Simulation summary

- HfZrS4, ultrathin sheet, lattice parameters set to HfTiS4 values: optB86b-vdW computed lowest direct band-gap energy E_dir 0.783 eV
- W3ReS2Se6 [Pm, #6], (001) plane strained biaxially by +0.5%: GFN1-xTB (tight binding) density of states within about 0.4 eV of the Fermi energy 0.226 states/eV per atom, E_strain 0.626 meV per atom, half-trace of the in-plane stress tensor (compression negative) 0.855 GPa
- AlGaP2S8 [C2, #5]: DFT-r2SCAN ΔHf -0.6 eV per atom
- LiAuB2C2 [P-3m1, #164]: PET-OMat-S (machine-learned potential) G_VRH 43.20 GPa, E_Hill 111.9 GPa, elastic tensor component C11 421.8 GPa, elastic tensor component C12 186.5 GPa, elastic tensor component C13 8.70 GPa, elastic tensor component C33 41.92 GPa
- ZrTiSi2 [Pmc2_1, #26]: DFT-r2SCAN V/N 16 Å^3/atom
- BiAlSe3 [R3c]: DFT-PBEsol ρ_calc 6.400 g cm⁻³, mean nearest-neighbour (NN) spacing 2.601 Å, a 6.957 Å, lattice parameter c 17.56 Å, mean Se-site bond distance (CN = 2) 2.583 Å
- In4TeSeS2 [Pm, #6]: MACE-MPA-0 (machine-learned potential) (remark: doubtful: it relaxed to a cell whose proportions differ from the given one's by over 8%; without LO-TO splitting) highest-frequency Γ mode without LO–TO splitting 281 cm^-1
- Zr4Hf4CN7 [Amm2], at 5 GPa: DFT-PBEsol V/N 11 Å^3/atom
- Pb4SSeTe2 [Pmm2], -1.6% biaxial strain in the (001) plane: PET-MAD-S 1.6 (machine-learned potential) V/N 31 Å^3/atom
- TiCu [P4/nmm, #129], (001) plane strained biaxially by -3%: EAM (force field) V/N 15 Å^3/atom; vs lab value: unstrained TiCu (P4/nmm): volume = 14.22 Å³/atom (diffraction)
- SnGeTe2 [C2/m, #12], (100) plane strained biaxially by -0.75%: DFT-r2SCAN a 22.70 Å, b-axis lattice constant 4.337 Å, lattice parameter c 7.598 Å, ρ_calc 6.301 g cm⁻³, mean nearest-neighbour (NN) spacing 3.019 Å, shortest bond length from Sn to its first coordination sphere 3.046 Å
- Ga7AlP8 [P3m1, #156]: HSE06@PBE computed bandgap energy 2.1 eV
- VMoS4, ultrathin sheet, lattice parameters set to WMoS4 values: DFT-PBEsol workfunction 5.9 eV
- In3GaS4 [Pm, #6]: PBE+D3(BJ) (remark: without LO-TO splitting) highest-frequency Γ mode without LO–TO splitting 325 cm^-1
- ZnTe [F-43m], +2.4% biaxial strain in the (001) plane: DFT-PBEsol E_strain 6.101 meV per atom, half-trace of the in-plane stress tensor (compression negative) 1.468 GPa
- ZrTiS4 [P-3m1, #164]: DFT (LDA) elastic tensor component C44 19.65 GPa, Poisson's ratio νH in the Hill approximation 0.197